DFT results

Crystal; Symmetry; Case; Functional; Remark; Electron affinity [eV]; experiment
wurtzite CdTe; P63mc; (11-20) surface plane, 11.7 Å thick layer; PBE; -; 3.94; CdTe (F-43m): electron affinity = 4.28 eV
TaLuO4; Pc; (010) surface plane, 10.1 Å thick layer; HSE06; -; 3.00; -
HfSSe; P3m1; nanosheet, 3 monolayers; r2SCAN; doubtful; 5.16; -
CaCN2; R-3m; (11-20) surface plane, 7.4 Å thick layer; PBE; -; 1.69; -
ordered Mg0.5Zn0.5O; Pmn21; (100) surface plane, 9.8 Å thick layer; PBEsol; -; 3.67; -
WZ GaAs; -; (10-10) surface plane, 14.0 Å thick layer; r2SCAN; -; 3.84; GaAs (cubic, F-43m): electron affinity = 4.07 eV
W2S3Se; P2/m; sheet, 2 layers; LDA; -; 4.40; -
TiHf2S6; -; nanosheet; PBE; -; 5.50; -
GeSi3C; Cm; (010) surface plane, 7.1 Å thick layer; r2SCAN; -; 4.87; -
ordered Si0.5Ge0.5O2; Cmmm; (010) surface plane, 9.3 Å thick layer; PBEsol; -; 5.77; -
HfSiO4; Cmmm; (010) surface plane, 9.8 Å thick layer; r2SCAN; -; 5.38; -
AuHO2; Pmn21; nanosheet, 3 monolayers; LDA; doubtful; 5.93; -